First-principles data

Q: What does HSE06 hybrid DFT give for the (010) surface of Cd2Hg3S3Se2 (Imm2) (6.3 Å film)?
A: The electron affinity χ is 4.2 eV.

Task: estimate the N12-SX result for a neutral S vacancy (V$_\text{S}$) (site 2 of 4) in a sheet of scandium thiophosphate (supercell size: 36 atoms) (remark: doubtful).
Answer: electron affinity χ 4.0 eV

Task: estimate the HISS result for an atomically thin sheet of molybdenum ditelluride (P6$_3$mc, #186) (2 layers thick).
Answer: electron affinity χ 3.8 eV
In experiments on MoTe2 (P63/mmc), the electron affinity is 4.14 eV (film, 5.6 nm, UPS valence edge combined with the Tauc gap).

Task: estimate the HSE06 hybrid DFT result for Ge$_3$Si$_6$C (11-20) (R3m, #160) (3.7 Å thick film).
Answer: electron affinity χ 4.4 eV

Q: What does HSE06 hybrid DFT give for the (010) surface of In2ZrTe3 (C2/m) (12.8 Å film)?
A: The electron affinity χ is 4.2 eV.

Task: estimate the r2SCAN meta-GGA result for an atomically thin sheet of SnGeBi$_4$Te$_8$.
Answer: electron affinity χ 4.2 eV

Task: estimate the GGA-PBEsol result for the (10-10) surface of InBiSe2 (R-3m) (11.0 Å film).
Answer: electron affinity χ 4.1 eV

Task: estimate the r2SCAN meta-GGA result for SrZn$_2$F$_6$ (010) (C2/m, #12) (8.0 Å thick film).
Answer: electron affinity χ 2.5 eV

Task: estimate the HSE06 hybrid DFT result for the (100) surface of MgCd4S3Te2 (I-4m2) (4.3 Å film).
Answer: electron affinity χ 3.5 eV

Task: estimate the HSEsol result for ordered Si$_{0.5}$Sn$_{0.5}$ (001) (I2$_1$3, #199) (3.6 Å layer with hydrogen surface passivation).
Answer: electron affinity χ 3.0 eV

Q: What does HSE12s give for the (001) surface of RbNaCdO2 (C2/c) (4.8 Å film)?
A: The electron affinity χ is 1.2 eV.

Q: What does DFT-LDA give for an atomically thin sheet of Ge$_3$As$_2$P (C2/m, #12) (1 ML)?
A: The electron affinity χ is 4.1 eV.